{"compound": "BeHg3Se3Te", "space_group": "No. 38", "method": "MACE-MPA-0+D3(BJ) (machine-learned potential)", "average volume per atom [Å3/atom]": 27.1}
{"compound": "GeH3Br", "space_group": "No. 36", "method": "r2SCAN+D3(BJ)", "remark": "doubtful", "hole effective mass (harmonic mean over directions) [mₑ]": 1.255}
{"compound": "TiNi2Si6", "space_group": "No. 164", "system": "-2% biaxial strain in the (0001) plane", "method": "DFT-LDA", "D(E) averaged from about 0.2 eV below to about 0.2 eV above EF [states/eV per atom]": 0.389}
{"compound": "BaBi", "space_group": "No. 194", "method": "vdW-DF-C09", "remark": "without LO-TO splitting", "top zone-centre optical mode [cm-1]": 101}
{"compound": "KNCO", "space_group": "No. 160", "method": "GGA-PBEsol", "average volume per atom [Å3/atom]": 19.7}
{"compound": "TiZrVTe6", "space_group": "No. 8", "system": "+1.6% biaxial strain in the (001) plane", "method": "DFT-LDA", "D(E) averaged from about 0.2 eV below to about 0.2 eV above EF [states/eV per atom]": 0.733, "spin polarization near the Fermi level [%]": 53.91, "maximum spin magnetic moment on a single atom [μB]": 1.307}
{"compound": "CuSnBiSb", "space_group": "No. 6", "method": "GGA-PBEsol", "avg. NN distance at the Cu site (4 neighbors) [angstrom]": 2.573}
{"compound": "Fe5Pt4Mn", "space_group": "Pmmm", "method": "MACE-MPA-0 (machine-learned potential)", "average volume per atom [Å3/atom]": 13.7}
{"compound": "TaMnGaC", "space_group": "No. 187", "method": "PET-OMat-S (machine-learned potential)", "formation energy [eV atom⁻¹]": -0.33}
{"compound": "Mg2Al2FeS6", "space_group": "C2/m", "method": "GGA-PBEsol", "formation energy [eV atom⁻¹]": -1.03}
{"compound": "vacancy-ordered double perovskite Cs2PtCl6", "method": "HSE", "calculated lowest direct band-gap energy E_dir [eV]": 3.457, "hole effective mass (harmonic mean over directions) [mₑ]": 3.751, "experimental value": "optical gap 2.16 eV (powder)"}
{"compound": "Sn2BiSbS5", "space_group": "Cmc21", "system": "on the lattice of Sn2BiSbSe5", "method": "r²SCAN", "average distance from each atom to its closest neighbor [angstrom]": 2.642, "mean distance between the S site and its first-shell neighbors [angstrom]": 3.063}
{"compound": "Kr", "space_group": "No. 194", "method": "r2SCAN+D3(BJ)", "average volume per atom [Å3/atom]": 46.3}
{"compound": "GaAl3N2P2", "space_group": "P3m1", "system": "+1.5% biaxial strain in the (11-20) plane", "method": "OFR2", "E(ε) − E(0) [meV atom⁻¹]": 4.942, "mean in-plane stress σ∥ (positive = tensile) [GPa]": 3.404}
{"compound": "Hg2ZnSb2", "space_group": "No. 156", "method": "HSE", "calculated band gap [eV]": 0.00}
{"compound": "YSc4GaN6", "space_group": "No. 156", "system": "on the lattice of YSc4InN6", "method": "evGW0@r2SCAN", "calculated lowest direct band-gap energy E_dir [eV]": 2.235}
{"compound": "FeCo3Ni3", "space_group": "No. 176", "system": "-3.6% biaxial strain in the (0001) plane, other dimensions held", "method": "r²SCAN", "net magnetic moment μ [Bohr magnetons per atom]": 1.40}
{"compound": "InSO3H", "space_group": "No. 2", "method": "HSE", "calculated band gap [eV]": 3.16}
{"compound": "CdGa2SiO6", "space_group": "No. 146", "method": "GGA-PBEsol", "electron effective mass [mₑ]": 0.24}
{"compound": "V3Re4Si", "space_group": "No. 47", "method": "MACE-MPA-0 (machine-learned potential)", "lowest Γ-point phonon frequency excluding acoustic modes (imaginary reported as negative) [cm-1]": 87.96}
{"compound": "PtPd4Cu3", "space_group": "No. 47", "method": "r²SCAN", "calculated band gap [eV]": 0.00}
{"compound": "Sb4SSe5", "space_group": "C2/m", "method": "r²SCAN", "average volume per atom [Å3/atom]": 29.1}
{"compound": "C2H6Se2", "space_group": "No. 19", "method": "r2SCAN+D3(BJ)", "remark": "doubtful", "electron effective mass [mₑ]": 1.24}
{"compound": "Ba3BiAs4", "space_group": "Immm", "method": "HISS", "average volume per atom [Å3/atom]": 33.5}
{"compound": "LaNi4Co", "space_group": "No. 65", "method": "r²SCAN", "average volume per atom [Å3/atom]": 14.2}
{"compound": "Ir4B", "space_group": "No. 166", "method": "r²SCAN", "formation energy [eV atom⁻¹]": 0.02}
{"compound": "SbGaO2Se", "space_group": "P4mm", "system": "-1.5% biaxial strain in the (001) plane", "method": "r2SCAN0", "calculated lowest direct band-gap energy E_dir [eV]": 3.575, "optical transition energy (median) [eV]": 6.526}
{"compound": "SrInAlS4", "space_group": "No. 125", "method": "GGA-PBEsol", "average volume per atom [Å3/atom]": 24.6}
{"compound": "RuIrNi3Al5", "space_group": "No. 2", "system": "P-1 order with 67% unlike pairs", "method": "PET-OMat-S (machine-learned potential)", "formation energy [eV atom⁻¹]": -0.56}
{"compound": "Pd6In2SnSb", "space_group": "No. 187", "system": "on the lattice of Ni6In2SnSb", "method": "PBEsol+DMFT", "maximum dynamically screened moment of a d shell in the paramagnetic state [μB]": 0.022, "max. d-shell μ_inst [μB]": 0.679, "m*/m_band": 1.010}
{"compound": "MgIn2Se4", "space_group": "P-42m", "method": "r2SCAN+D3(BJ)", "formation energy [eV atom⁻¹]": -0.92}
{"compound": "zinc-blende HgTe", "method": "DFT-LDA", "vL (polycrystal) [km s⁻¹]": 2.880, "polycrystalline shear wave velocity [km s⁻¹]": 1.366, "Debye characteristic temperature from elastic data [K]": 141.8, "experimental value": "longitudinal speed of sound 2.76 km/s (298 K), Debye temperature 144 K (sphalerite, 0 K)"}